LDA predicts that Fe3MnPt3Ni [P2/m] has a computed band-gap energy of 0.00 eV.
GGA-PBEsol gives HfZrSi2O8 [I-4m2] (+4.5% biaxial strain in the (001) plane) a strain along the (001) plane normal of -2.341 %.
MACE-MPA-0 (machine-learned potential) predicts that the potassium lanthanum tin oxide KLaSn2O6 [I-42m] (biaxial ε∥ = -0.75%, (001) plane) has a strain-induced change in total energy of 1.185 meV atom⁻¹ and a mean in-plane stress (negative in compression) of -1.881 GPa.
rVV10 predicts that Sn3SiC2 [P3m1] (at 2 GPa) has a cell length a of 3.284 Å, a lattice parameter c of 12.20 Å, a mass density of 5.950 g/cm3, a mean nearest-neighbor separation of 2.146 Å, a shortest center-to-vertex distance in the Si coordination polyhedron of 2.034 Å and a largest Si–ligand distance in the first coordination shell of 2.034 Å.
revTPSS gives CCrNTi [R3m] (biaxial ε∥ = +2%, (0001) plane) (remark: not the ground state) a net magnetic moment μ of 0.56 μB/atom.
GGA-PBEsol predicts that the Li-In compound Li3In [Fm-3m] has an average volume per atom of 17.9 Å3/atom.
LDA+U predicts that the lithium copper manganese oxide Li4CuMnO4 [P2/m] has a net magnetic moment μ of 0.51 μB/atom.
When unstrained B2La3N3Ni2 (I4/mmm) is measured, the volume is 14.30 Å³/atom (diffraction). MACE-MPA-0 (machine-learned potential) predicts that B2La3N3Ni2 [I4/mmm] (biaxial ε∥ = +1.2%, (001) plane) has an average volume per atom of 14.5 Å3/atom.
GGA-PBEsol gives rock-salt zirconium monoarsenide a bulk elastic modulus of 130 GPa.
Experiment gives unstrained Cs2TeCl6 (Fm-3m) a highest zone-centre phonon of 289 cm⁻¹ (single crystal, Raman). GGA-PBEsol gives vacancy-ordered double perovskite Cs2TeCl6 [Fm-3m] (-2% biaxial strain in the (001) plane) (remark: without LO-TO splitting) a highest Γ-point phonon frequency of 280 cm-1.
PW91 gives GeSi6Sn [R3m] an enthalpy of formation of 0.08 eV atom⁻¹.
As measured, Mg0.5Zn0.5O (alloy) has a band gap of 4.5 eV (film). GW (G₀W₀@PBE) predicts that MgZnO2 [P3m1] (+0.5% biaxial strain in the (0001) plane) has a computed band-gap energy of 3.40 eV.
GGA-PBE predicts that V10Ge3Si3 [Fmm2] has a net magnetic moment μ of 0.00 μB/atom.
HSE06@PBE gives the lithium lanthanum gold oxide LiLa4AuO8 [Cmmm] a computed band-gap energy of 3.44 eV.
r²SCAN gives cubic tripotassium bismuthide (uniaxial strain ε = +1% along [110]) a lowest optical-branch frequency at the BZ center (negative for an imaginary mode) of 53.65 cm-1.
GGA-PBEsol gives Al2GaBAs4 [P-42m] (+1.2% biaxial strain in the (001) plane) a harmonic mean of the directional hole effective masses of 0.163 m_0, a strain-induced change in total energy of 2.393 meV atom⁻¹ and a mean in-plane stress (negative in compression) of 1.554 GPa.
GGA-PBEsol predicts that BiGe2SbTe5 [Cm] (biaxial ε∥ = +1.6%, (001) plane) has a cell length a of 13.66 Å, a cell length b of 6.138 Å, a lattice parameter c of 9.567 Å, a mass density of 6.587 g/cm3, a mean nearest-neighbor separation of 2.855 Å and a shortest center-to-vertex distance in the Te coordination polyhedron of 2.731 Å.
GGA-PBE predicts that TiYAl2O6 [Imm2] has a net magnetic moment μ of 0.10 μB/atom.
GGA-PBEsol gives caesium calcium hydride [Pm-3m] (biaxial ε∥ = -1%, (111) plane) a harmonic mean of the directional hole effective masses of 0.691 m_0.
PBEsol+D3 gives a sheet of bismuth(III) chloride (in-plane strain: -1.2%, biaxial) a strain-induced change in total energy of 1.682 meV atom⁻¹ and an average in-plane stress (tensile positive) of -0.190 N/m.
GGA-PBE predicts that a sheet of Bi2InSbSe6 (remark: doubtful) has a CBM depth below vacuum of 4.76 eV.
In experiments on YNbO4 (monoclinic fergusonite, C2/c), the band gap is 4.56 eV (powder, 300 K, diffuse reflectance). HSE06@PBE predicts that YNbO4 [P2/c] has a computed band-gap energy of 5.37 eV.
PBE+D3(BJ) gives S5Se3Sn4 [P3m1] (remark: doubtful: the gap is so narrow that the bands may be inverted) an effective mass of electrons of 0.33 m_0.
GGA-PBEsol predicts that cupric sulfate [F-43m] (1.5 GPa) has a net magnetic moment μ of 0.17 μB/atom.
GGA-PBE predicts that the Ru-Co-Cu compound Ru2Co3Cu5 [P-6m2] (biaxial ε∥ = +2%, (10-10) plane) has a lattice parameter c of 21.12 Å, a mass density of 9.289 g/cm3, a mean nearest-neighbor separation of 2.571 Å, a shortest center-to-vertex distance in the Cu coordination polyhedron of 2.587 Å, a largest Cu–ligand distance in the first coordination shell of 2.657 Å and a strain along the (10-10) plane normal of -1.573 %.
PET-OMAD-S+D3(BJ) (machine-learned potential) gives Mg3ReH7 [P63/mmc] an enthalpy of formation of -0.31 eV atom⁻¹.
MACE-MPA-0 (machine-learned potential) gives Hf2CoPd3Si4 [C222] a bulk elastic modulus of 182 GPa.
LDA gives the aluminum tantalum niobium oxide Al2TaNbO8 [Cm] (remark: doubtful: it includes the strain energy of another functional's geometry) an enthalpy of formation of -3.24 eV atom⁻¹.
PBE+U gives the silver manganese niobium oxide Ag2Mn3NbO8 [C2/m] an average volume per atom of 12.9 Å3/atom.
BLYP predicts that Cl6Ge2LiRb [P4/mmm] (3 GPa) has a harmonic mean of the directional hole effective masses of 0.053 m_0.
GGA-PBEsol gives barium zirconium oxide [I4/mcm] (remark: doubtful) a harmonic mean of the directional hole effective masses of 3.342 m_0.
GGA-PBE gives the niobium molybdenum selenide NbMo2Se4 [C2/m] (uniaxial strain ε = +2% along [001]) an average volume per atom of 19.5 Å3/atom.